DFT results

[PET-MAD-S 1.6 (machine-learned potential)] rhombohedral InGaSbBi [R3m]: bulk modulus K = 39 GPa
[SevenNet-l3i5 (machine-learned potential)] hcp Co: V/N = 10.8 A^3/atom [experiment: volume 11.08 Å³/atom (diffraction)]
[DFT-LDA] low quartz (SiO₂), B at the Si position, 11.1% B doping: net spin magnetisation per cell = 1 Bohr magnetons, max. atomic spin moment ms = 0.153 Bohr magnetons
[MACE-MPA-0+D3(BJ) (machine-learned potential)] tetragonal GaPO₄ [I-4], (100)-oriented surface, 7.4 Å thin film: specific surface energy = 0.99 J/m²
[DFT (PBE)] L12 Fe3Pd [Pm-3m], (111) surface, 8.6 Å film: vacuum work function = 4.69 eV
[r2SCAN+rVV10] tetragonal CoThSi₃ [I4mm], (100)-oriented surface, 12.4 Å thin film: vacuum work function = 4.00 eV
[DFT (PBEsol)] monoclinic Ga₃InCd₂S₈ [C2]: formation enthalpy = -0.65 eV per atom
[DFT (PBE)] trigonal ZnSiN₂ [P3m1], Cu at the Zn position, 1 of 9 replaced: max. atomic spin moment ms = 0.320 Bohr magnetons
[DFT (PBEsol)] tetragonal FeCrV₂ [P4/mmm], (110)-oriented surface, 4.0 Å thin film (remark: doubtful): computed band-gap energy = 0.00 eV
[DFT (r2SCAN)] rhombohedral InBP₂ [R3m]: V/N = 18.3 A^3/atom
[PET-MAD-S 1.6 (machine-learned potential)] InGaTe5 [I-4]: V/N = 34.2 A^3/atom
[DFT (PBE)] Zn3CdS2Se2 [Pm]: computed band-gap energy = 0.84 eV